Computed values

Crystal & Symmetry & Case & Functional & Result & experiment \\
\hline
vulcanite cupric telluride & - & - & r2SCAN+D3(BJ) & unit cell dimension a 3.194 Å; lattice constant b 3.977 Å; unit cell dimension c 7.040 Å; crystal density 7.099 g/cc; average distance from each atom to its closest neighbor 2.584 Å; shortest distance between copper and a neighbouring atom 2.584 Å & a = 3.149, b = 4.086, c = 6.946 Å (on the paper's own axes), density = 7.1 g/cm³ \\
MoSSe & - & free-standing 2D crystal & LDA & unit cell dimension a 3.185 Å; average distance from each atom to its closest neighbor 2.425 Å; thickness between the outermost atoms 3.216 Å; minimum first-shell coordination distance d$_{min}$ of Se 2.501 Å; maximum distance from Se to its first-shell neighbors 2.501 Å & - \\
Sc$_{3}$InGaN$_{5}$ & I4mm, no. 107 & - & PBEsol & unit cell dimension a 3.162 Å; unit cell dimension c 22.34 Å; crystal density 5.790 g/cc; average distance from each atom to its closest neighbor 2.165 Å; minimum first-shell coordination distance d$_{min}$ of Sc 2.123 Å; maximum distance from Sc to its first-shell neighbors 2.338 Å & - \\
Ba3RhNbO7 & I4mm & - & PBEsol & unit cell dimension a 4.064 Å; unit cell dimension c 21.31 Å; crystal density 6.789 g/cc; average distance from each atom to its closest neighbor 2.163 Å; minimum first-shell coordination distance d$_{min}$ of O 1.923 Å; maximum distance from O to its first-shell neighbors 2.041 Å & - \\
dolomite-type CaCoC$_{2}$O$_{6}$ & - & - & PBE+U & unit cell dimension a 4.871 Å; unit cell dimension c 16.14 Å & - \\
cubic rubidium tribromoplumbate & - & pressure: 2 GPa & PBE & unit cell dimension a 5.813 Å; crystal density 4.501 g/cc; average distance from each atom to its closest neighbor 3.147 Å; minimum first-shell coordination distance d$_{min}$ of Rb 4.110 Å; maximum distance from Rb to its first-shell neighbors 4.110 Å; volume strain ε$_{V}$ -8.348 % & - \\
Li2SbOF5 & P31 & +0.8% biaxial strain in the (0001) plane & PBE & unit cell dimension a 5.133 Å; unit cell dimension c 13.82 Å; crystal density 3.897 g/cc; average distance from each atom to its closest neighbor 1.936 Å; minimum first-shell coordination distance d$_{min}$ of O 1.855 Å; maximum distance from O to its first-shell neighbors 1.909 Å & - \\
FeCoPt$_{2}$B$_{4}$ & Pm, no. 6 & - & LDA & unit cell dimension a 3.817 Å; lattice constant b 3.020 Å; unit cell dimension c 6.297 Å; crystal density 12.54 g/cc; average distance from each atom to its closest neighbor 1.945 Å; conventional-cell β 90.13 deg & - \\
Ru$_{2}$IrNi$_{2}$Al$_{5}$ & P4mm, no. 99 & +2.25% isotropic strain within the (001) plane & PBEsol & unit cell dimension a 3.035 Å; unit cell dimension c 14.16 Å; crystal density 8.233 g/cc; average distance from each atom to its closest neighbor 2.545 Å; minimum first-shell coordination distance d$_{min}$ of Al 2.504 Å; maximum distance from Al to its first-shell neighbors 3.035 Å & - \\
Ni$_{7}$AuIn$_{4}$ & P2/m, no. 10 & - & r2SCAN & unit cell dimension a 5.287 Å; lattice constant b 4.240 Å; unit cell dimension c 7.515 Å; crystal density 10.52 g/cc; average distance from each atom to its closest neighbor 2.572 Å; conventional-cell β 91.68 deg & - \\
InGa5As6 & P3m1 & -1% uniaxial strain along [0001] & PBEsol & unit cell dimension a 4.042 Å; unit cell dimension c 19.84 Å; crystal density 5.399 g/cc; average distance from each atom to its closest neighbor 2.457 Å; minimum first-shell coordination distance d$_{min}$ of As 2.433 Å; maximum distance from As to its first-shell neighbors 2.614 Å & - \\
EuFe$_{4}$Al$_{8}$ & I4/mmm, no. 139 & - & PBE+U & unit cell dimension a 8.793 Å; unit cell dimension c 5.055 Å & a = 8.846, c = 5.084 Å (CeMn4Al8 type) \\